MgC₂ (space group #136) (+1% biaxial strain in the (001) plane) was studied in HSE06, where its calculated smallest valence-to-conduction band gap at the same k-point equals 4.060 eV.

Within PBEsol, BeHgZn₂Te₄ (space group #82) is found to have a calculated smallest valence-to-conduction band gap at the same k-point of 1.082 eV.

Within HSE06, InAl₃P₃As (space group #25) (+0.75% biaxial strain in the (001) plane) is found to have a calculated smallest valence-to-conduction band gap at the same k-point of 2.224 eV.

zinc blende GaN (at 6 GPa) was studied in DSH, where its calculated smallest valence-to-conduction band gap at the same k-point equals 3.614 eV. In the lab, GaN (F-43m) at ambient pressure shows a band gap of 3.28 eV.